When LiSrCrF6 (P312) is calculated with r2SCAN+U, the volume is 13.3 A^3/atom.
We ran r2SCAN+rVV10 on ZnAu2Cl8 (C2/c) and found that its volume is 24.7 A^3/atom.
When MnSbTe2I (C2/m) is calculated with r2SCAN+rVV10, the volume is 31.5 A^3/atom.
When Ta2V3Pt (P63/mmc) is calculated with DFT-r2SCAN, the volume is 15.1 A^3/atom.
When YAgP2S6 (P-31c) is calculated with r2SCAN+rVV10, the volume is 22.4 A^3/atom.
When Zr2Ni3CuIn2 (P3m1) is calculated with DFT-r2SCAN, the volume is 16.1 A^3/atom.
We ran DFT-r2SCAN on Sr3CaAu2 (C2/m) and found that its volume is 37.5 A^3/atom.
We ran r2SCAN+U on BaFeNpO5 (C2/c) and found that its volume is 16.1 A^3/atom.
We ran DFT-r2SCAN on A15 V3Pd (Pm-3n) and found that its volume is 13.8 A^3/atom. Experiment gives it a volume of 14.07 Å³/atom (diffraction).
We ran r2SCAN+U on Rb4NaNp3O12 (I4/mmm) and found that its volume is 16.2 A^3/atom.
When YFe2In (Pmma) is calculated with DFT-r2SCAN, the volume is 18.8 A^3/atom.
When ZrPtAuIn (F-43m) is calculated with DFT-r2SCAN, the volume is 18.7 A^3/atom.